Calculated properties

## magnesium titanium oxide MgTiO3 in R32
DFT (r2SCAN) results
E_form: -3.03 eV/atom
measured: MgTiO3 (R-3): formation enthalpy -1572 kJ/mol (powder, 298 K, quoted from thermochemical tables)

## AlSc2Ga2N5 in R-3m
DFT (LDA) results
remark: doubtful: it includes the strain energy of another functional's geometry
E_form: -1.30 eV/atom

## PbSn2Te2Se in C2
vdW-DF3-opt2 results
remark: doubtful: it includes the strain energy of another functional's geometry
E_form: -0.38 eV/atom

## ordered Cd0.5Zn0.5Te in P-4m2
MACE-MPA-0 (machine-learned potential) results
E_form: -0.48 eV/atom

## Cd6S5Se in C222
PET-OMat-S+D3(BJ) (machine-learned potential) results
E_form: -0.66 eV/atom

## Zr-Cu compound Zr3Cu2 in I4/mmm
r2SCAN+SOC results
E_form: -0.09 eV/atom

## Pt-Ag-Au compound Pt2Ag3Au3 in Fmmm
DFT (PBEsol) results
E_form: -0.01 eV/atom

## Zr-Zn-Ga compound ZrZn2Ga in P4/mmm
DFT (LDA) results
remark: doubtful: it includes the strain energy of another functional's geometry
E_form: -0.46 eV/atom

## ZnScInSSe3 in P1
PET-OMat-S (machine-learned potential) results
E_form: -0.92 eV/atom

## Li2Cd2PSb in R3m
TM results
E_form: -0.34 eV/atom

## Ca-Ag-Ga compound Ca2AgGa in P4/mmm
hybrid DFT (HSE06) results
E_form: -0.33 eV/atom

## RuCoNiAl3 in P3m1
BLYP results
E_form: -0.66 eV/atom

## ordered Sn2Se1.5S1.5 in P2/m
DFT (LDA) results
E_form: -0.45 eV/atom

## CaP2N4 in Cc
DFT (PBEsol) results
E_form: -0.92 eV/atom

## aluminum silicide Al6Si5 in R-3c
PET-MAD-S 1.6 (machine-learned potential) results
E_form: 0.15 eV/atom

## barium tin fluoride Ba2SnF6 in Immm
WC results
E_form: -3.44 eV/atom

## Al5N2P2As in Imm2
MACE-MPA-0 (machine-learned potential) results
remark: doubtful: it relaxed to a cell whose proportions differ from the given one's by over 8%
E_form: -0.74 eV/atom

## NaInSTe in Cc
r2SCAN+SOC results
E_form: -0.91 eV/atom

## TaRuNiAl in F-43m
PET-OMat-S (machine-learned potential) results
E_form: -0.47 eV/atom

## LaAu2GeSi in I4mm
DFT (r2SCAN) results
E_form: -0.68 eV/atom

## H4SnNI3 in R3
rVV10 results
remark: doubtful: it includes the strain energy of another functional's geometry
E_form: -0.59 eV/atom

## Ni-Pd-Ag compound Ni3PdAg in C2/c
hybrid DFT (HSE06) results
E_form: -0.09 eV/atom

## Ti-Ag-Cu compound TiAgCu4 in F-43m
DFT (r2SCAN) results
E_form: -0.04 eV/atom

## ScGaN2 in P4/nmm
DFT (r2SCAN) results
E_form: -1.18 eV/atom

## Ca-Y-Pd-Ag compound CaYPdAg in F-43m
DFT (LDA) results
E_form: -0.55 eV/atom

## V-Ru-Ir compound V2Ru3Ir3 in P-6m2
DFT (PBEsol) results
E_form: -0.33 eV/atom

## Na3Cl2Br in P-3m1
WC results
remark: doubtful: it includes the strain energy of another functional's geometry
E_form: -1.87 eV/atom

## cesium potassium sulfide CsKS in P4/nmm
hybrid DFT (HSE06) results
E_form: -1.10 eV/atom

## Ti-Ru compound Ti3Ru in Fm-3m
DFT (LDA) results
E_form: -0.31 eV/atom

## ordered FeAl0.75Ga0.25Ge in I4mm
DFT (PBEsol) results
E_form: -0.28 eV/atom

## Ag2PbTiS2Se2 in C2
DFT (LDA) results
E_form: -0.55 eV/atom

## LiAsSe2 in R3m
hybrid DFT (HSE06) results
E_form: -0.50 eV/atom